Q: What does evGW0@r²SCAN give for NaHg2GaS4 (Ama2)?
A: The calculated band gap Eg is 1.47 eV.

Experiment gives WNbLiO6 (P-421m) a volume of 11.29 Å³/atom (diffraction).
Task: estimate the DFT-HSE06 result for WNbLiO6 (P-421m).
Answer: average volume per atom 11.3 Å3/atom

Task: estimate the DFT-PBEsol result for Ti7P3 (P63mc).
Answer: formation energy -1.01 eV/atom

Q: What does DFT-PBEsol give for MnPd2Zn (Fm-3m)?
A: The mean density of states in a window of roughly ±0.2 eV centred on EF is 0.568 states/eV per atom, the avg. Fermi velocity vF is 5.045 10⁵ m/s, the spin polarization ratio near the Fermi energy is -38.53 % and the max. atomic spin moment ms is 3.691 μ_B.

Task: estimate the DFT-PBEsol result for Sn2Zr5C3 (R-3m) (lattice fixed to that of Zr5Zn2C3).
Answer: mean density of states in a window of roughly ±0.2 eV centred on EF 0.272 states/eV per atom

Task: estimate the TPSS result for VCsI6 (F-43m).
Answer: mean density of states in a window of roughly ±0.2 eV centred on EF 1.316 states/eV per atom, spin polarization ratio near the Fermi energy 64.98 % and max. atomic spin moment ms 1.011 μ_B

Task: estimate the EAM (force field) result for Co2PtAl4 (Imm2) (remark: doubtful: it relaxed to a cell whose proportions differ from the given one's by over 8%).
Answer: lowest Γ-point phonon frequency excluding acoustic modes (imaginary reported as negative) 65.70 cm⁻¹

Q: What does BEEF-vdW give for SnGeSi4N8 (I-4)?
A: The average volume per atom is 10.9 Å3/atom.